Formula & Symmetry & Case & Method & Remark & Result & expt. \\
\hline
PdNiGe$_2$ (palladium nickel germanide) & No. 26 & (010) slab, 18.0 Å slab & DFT-PBEsol & - & surface energy γ 1.73 J/m^2 & - \\
BaSeS$_3$ & No. 11 & (100) slab, 16.3 Å slab & LAK & - & calculated minimum direct band gap 1.685 eV & - \\
SiGe & No. 45 & (100) slab, H-capped slab of thickness 6.8 Å & DFT (LDA) & doubtful: it includes the strain energy of another functional's geometry & surface formation energy with respect to the bulk and H$_2$ molecules 0.138 J/m^2 & - \\
B20 RuGe & - & (001) slab, 12.0 Å slab & DFT-PBE & - & E$_{vac}$ − E$_F$ 4.57 eV & - \\
PtPdNi$_2$Si$_3$Ge & No. 6 & - & DFT (LDA) & doubtful: it includes the strain energy of another functional's geometry & enthalpy of formation -0.59 eV atom⁻¹ & - \\
Cs$_3$HBr$_2$ & No. 187 & - & DFT-PBE & - & unit cell dimension a 4.875 Å; cell parameter along the c axis 13.21 Å; ρ$_{calc}$ 3.416 g/cc; mean NN distance 3.539 Å; min. internuclear distance 3.431 Å & - \\
Co-Pt-Ni compound Co$_2$Pt$_3$Ni & No. 12 & (100) slab, 19.6 Å slab & DFT-PBEsol & - & net magnetization 0.89 μ_B/atom & - \\
CuPt-ordered Ga2PAs & R3m & (11-20) surface, 8.0 Å film & DFT (LDA) & doubtful: it includes the strain energy of another functional's geometry & surface energy γ 0.90 J/m^2 & - \\
ZrMoN$_2$ (zirconium molybdenum nitride) & No. 187 & neutral point defect $\mathrm{V_{Zr}}$, 36-atom host supercell, chemical potentials taken from the elemental phases & PET-MAD-S 1.6 (machine-learned potential) & - & ΔE$_f$ 1.16 eV & - \\
Zr$_4$CN$_3$ & No. 166 & (11-20) slab, 6.5 Å slab & DFT-PBE & - & E$_{vac}$ − E$_F$ 3.09 eV & - \\
Sb2SeTe2 & P1 & Cl substituting for Te (site 2 of 4), 1 in 12 & PBE+D3(BJ) & doubtful & substitution energy -0.54 eV & - \\
InTaS2Se2 & Pm & sheet, 2 layers & DFT (LDA) & doubtful & E$_{vac}$ − E$_F$ 5.77 eV & - \\
RbOs$_2$O$_6$ (rubidium osmium oxide) & No. 141 & point defect $\mathrm{Ru_{Os}}$, site fraction 1/8 & DFT-PBEsol & doubtful: the average over energy may be far from the value at the Fermi level itself, and can even change the other way & density of states within about 0.4 eV of the Fermi energy 0.616 states/eV per atom & - \\
TiW$_2$CN$_2$ & No. 187 & - & PET-MAD-S 1.6 (machine-learned potential) & - & C44 202.8 GPa; Poisson's ratio (Hill) 0.210; aggregate compressional wave velocity V$_P$ 6.554 km/s; polycrystalline transverse sound velocity 3.970 km/s; Debye characteristic temperature from elastic data 604.1 K & - \\
TiTaSi$_4$ (titanium tantalum silicide) & No. 38 & (010) slab, 5.3 Å slab & DFT-PBEsol & - & density of states within about 0.2 eV of the Fermi energy 0.640 states/eV per atom & - \\
MgZnSe$_2$ (magnesium zinc selenide) & No. 160 & - & MACE-MPA-0 (machine-learned potential) & - & lowest Γ-point phonon frequency excluding acoustic modes (imaginary reported as negative) 52.50 1/cm & - \\
ZrSnSe2S2 & P2/m & sheet, 3 layers & DFT (LDA) & - & calculated electronic band gap 0.00 eV & - \\
scheelite LaNbO$_4$ & - & - & DFT-PBEsol & - & unit cell dimension a 5.368 Å; cell parameter along the c axis 11.49 Å & - \\
CrTiHfN$_3$ (chromium titanium hafnium nitride) & No. 44 & - & vdW-DF-cx & - & density of states within about 0.2 eV of the Fermi energy 0.363 states/eV per atom; DOS spin polarization near E$_F$ -19.88 %; largest local magnetic moment (spin contribution) 2.298 Bohr magnetons & - \\
Eu-Pd compound EuPd$_2$ & No. 227 & - & DFT-r2SCAN & doubtful & density of states within about 0.4 eV of the Fermi energy 1.158 states/eV per atom; DOS spin polarization near E$_F$ 69.14 % & - \\
AlN & Fm-3m & (001) surface, 8.1 Å film & DFT-PBE & - & valence band maximum below the vacuum level 4.85 eV & AlN (P63mc): ionisation energy 9.5 eV (air-exposed epitaxial film, unchanged after sputter and anneal, synchrotron ARUPS) \\
GeSiO$_4$ & No. 5 & - & DFT-PBEsol & - & enthalpy of formation -2.27 eV atom⁻¹ & - \\
TeSeO$_6$ & No. 14 & - & MACE-MPA-0+D3(BJ) (machine-learned potential) & - & K$_0$ 121 GPa & - \\
ReGe$_2$ (rhenium germanide) & No. 12 & (100) slab, 16.0 Å slab & DFT-HSE06 & - & E$_{vac}$ − E$_F$ 4.77 eV & - \\
In5GaAs6 & P-4m2 & - & TPSS & - & calculated gap between the highest occupied and lowest unoccupied levels 0.000 eV & - \\
Ag-In compound Ag$_4$In & No. 187 & neutral point defect $\mathrm{V_{In}}$, 40-atom simulation cell & DFT-PBEsol & - & average outward displacement of the defect's nearest neighbors 0.006 Å; largest displacement of a host atom 0.924 Å & - \\
Hf$_3$ZrSe$_8$ (hafnium zirconium selenide) & No. 12 & 2D slab, 1-layer slab & PBE+D3(BJ) & - & valence band maximum below the vacuum level 5.47 eV & - \\
W$_2$SeS$_3$ & No. 8 & - & PBE+D3(BJ) & - & ε$_∞$ (isotropic average) 12.16; direction-averaged n(0) 3.487 & - \\
WMoO$_6$ (tungsten molybdenum oxide) & No. 6 & vanadium on the W site, site fraction 1/4 & DFT-r2SCAN & - & calculated widest gap in the density of states around E$_F$ 1.277 eV; calculated gap between the highest occupied and lowest unoccupied levels 0.000 eV & - \\
In$_3$GaTe$_2$Se$_2$ & No. 156 & point defect $\mathrm{Sb_{Te}}$ (site 1 of 2), site fraction 1/8 & PBE+D3(BJ) & doubtful: the moment doesn't fit the electron count, so bands are partly filled on this k-mesh & net spin magnetic moment per cell 0.526 Bohr magnetons; largest local magnetic moment (spin contribution) 0.031 Bohr magnetons & - \\
LaBiOSe$_2$ & No. 129 & - & DFT-PBEsol & - & unit cell dimension a 4.093 Å; cell parameter along the c axis 14.60 Å; ρ$_{calc}$ 7.083 g/cc; mean NN distance 2.594 Å; min. internuclear distance 2.376 Å & a = 4.157, c = 14.107 Å (powder) \\
LaOI & No. 129 & 2D slab, 1-layer slab & PBE+D3(BJ) & doubtful & direction-averaged hole mass m$_h$ (harmonic mean) 0.587 m₀ & - \\